CsUAgSe3 (cesium uranium silver selenide) (space group Cmcm, #63) by MACE-MPA-0 (machine-learned potential) -> cell volume per atom 31.7 Å³/atom [lab value: volume = 29.85 Å³/atom (153 K, diffraction)]
CaRu2Zn2B (calcium ruthenium zinc boride) (space group P4/mmm, #123), neutral B-site vacancy, supercell size: 24 atoms, reference: pure elements by r²SCAN+SOC -> E_form 2.34 eV
Pd7Ni5, (100) film, about 11 Å thick, with Au for the outermost Ni by LDA -> net magnetic moment μ 0.41 μ_B/atom
In-Sn compound In8Sn3 (space group C2/m, #12), (110) slab, film thickness 8.7 Å by HISS -> work function 4.06 eV
SrNiSi3 (strontium nickel silicide) (space group I4mm, #107), (100) slab, film thickness 8.3 Å by PBEsol (remark: doubtful) -> DOS near EF (about ±0.2 eV) 0.428 states/eV per atom
In-Sn compound In5Sn6 (space group C2/m, #12), (100) slab, film thickness 9.1 Å by HSE06 (remark: doubtful) -> DOS near EF (about ±0.2 eV) 0.339 states/eV per atom
LaFe2Si, (11-20) film, about 8 Å thick (on the ordered crystal's own axes), with Os for the outermost Fe by PBEsol -> DOS near EF (about ±0.2 eV) 0.758 states/eV per atom, spin polarisation near the Fermi level 4.53 %, maximum local spin moment 1.753 Bohr magnetons
ordered LaP0.2Sb0.8 (space group I4/mmm, #139) by r2SCAN -> E_f -1.55 eV per atom
Pb6S2Se3Te (space group P-3m1, #164), substitutional In impurity at the Pb site (site 1 of 3), 1 in every 24 substituted by HSE06 -> calculated occupied-unoccupied gap 0.000 eV
Ag2ZnF5 (silver zinc fluoride) (space group Cc, #9), substitutional Cd impurity at the Zn site, 1 in every 4 substituted by PBEsol -> ⟨d⟩ from the doped site to its 6 NNs 2.282 angstrom, volume change per atom 4.096 %
LuScO3 (lutetium scandium oxide) (space group P63/mmc, #194), (11-20) slab, film thickness 7.0 Å by HSE06 -> specific surface energy 1.35 J/m²
Mg2AgAlS4 (magnesium silver aluminum sulfide) (space group I-42m, #121) by r²SCAN+rVV10 -> cell volume per atom 21.7 Å³/atom